Task: estimate the r²SCAN result for Pt₆GaGe [#121].
Answer: mean atomic volume 15 Å³/atom

Task: estimate the PET-OMAD-S (machine-learned potential) result for ordered Ga₀.₈Al₀.₂P [#119].
Answer: mean atomic volume 20 Å³/atom

Q: What does GAM give for AgIn₂NiBiSb [#5] (at 8 GPa)?
A: The mean atomic volume is 21 Å³/atom.

Q: What does r²SCAN+D3(BJ)-ATM give for As₂O₂Te [#139]?
A: The mean atomic volume is 16 Å³/atom.

Q: What does GGA-PBEsol give for Ba₂Sn [#139]?
A: The mean atomic volume is 43 Å³/atom.

Q: What does PET-MAD-S 1.6 (machine-learned potential) give for MoO₃ [#113]?
A: The mean atomic volume is 14 Å³/atom.
Experimentally, MoO3 (Pnma) has a volume of 12.69 Å³/atom (diffraction).

Q: What does r²SCAN give for Zr₂Ta₂Rh [#139]?
A: The mean atomic volume is 19 Å³/atom.

Q: What does PET-OMat-S (machine-learned potential) give for Ta₃Ni [#123]?
A: The mean atomic volume is 16 Å³/atom.

Task: estimate the r²SCAN result for Y₂CrN [#166].
Answer: mean atomic volume 20 Å³/atom

Q: What does MACE-MPA-0 (machine-learned potential) give for CaAuGe [#194]?
A: The mean atomic volume is 22 Å³/atom.
Experimentally, CaAuGe (Pnma) has a volume of 20.76 Å³/atom (diffraction).

Q: What does SCAN+rVV10 give for ordered MgSi₀.₅Sn₀.₅ [#139]?
A: The mean atomic volume is 20 Å³/atom.

Task: estimate the GGA-PBEsol result for RuNiCu [#107].
Answer: mean atomic volume 12 Å³/atom

Task: estimate the r²SCAN result for SrZn5 [P6/mmm].
Answer: mean atomic volume 18 Å³/atom
In experiments on SrZn5 (Pnma), the volume is 19.59 Å³/atom (diffraction).

Task: estimate the r²SCAN result for SrCa₂Ga₄ [#71] (+1.2% biaxial strain in the (001) plane).
Answer: mean atomic volume 27 Å³/atom

Q: What does r²SCAN+rVV10 give for Fe₂Co [#139]?
A: The mean atomic volume is 11 Å³/atom.

Q: What does PET-OMat-S (machine-learned potential) give for B20 RuGe [#198] (+0.75% biaxial strain in the (111) plane)?
A: The mean atomic volume is 15 Å³/atom.

Q: What does MACE-MPA-0 (machine-learned potential) give for Ca₅B₃O₉F [#8] (+1.5% uniaxial strain along [010])?
A: The mean atomic volume is 13 Å³/atom.
When unstrained Ca5B3O9F (Cm) is measured, the volume is 12.59 Å³/atom (diffraction).

Task: estimate the MACE-MPA-0 (machine-learned potential) result for Rb2LuScS4 [P2/m].
Answer: mean atomic volume 26 Å³/atom

Q: What does GGA-PBEsol give for LaNi₂Ga₂ [#139]?
A: The mean atomic volume is 17 Å³/atom.

Q: What does r²SCAN+rVV10 give for Ag2InAuSn2 [P-4m2]?
A: The mean atomic volume is 23 Å³/atom.

Task: estimate the PET-OMAD-S (machine-learned potential) result for SbTe₃Se₂ [#6].
Answer: mean atomic volume 28 Å³/atom

Task: estimate the r²SCAN+D4 result for Bi2S2Se [Immm].
Answer: mean atomic volume 30 Å³/atom

Q: What does r²SCAN+rVV10 give for SnMo₂S₅Se [#8] (-3% biaxial strain in the (001) plane)?
A: The mean atomic volume is 20 Å³/atom.

Task: estimate the GGA-PBEsol result for Nb₂VMn₃Al₆ [#44].
Answer: mean atomic volume 13 Å³/atom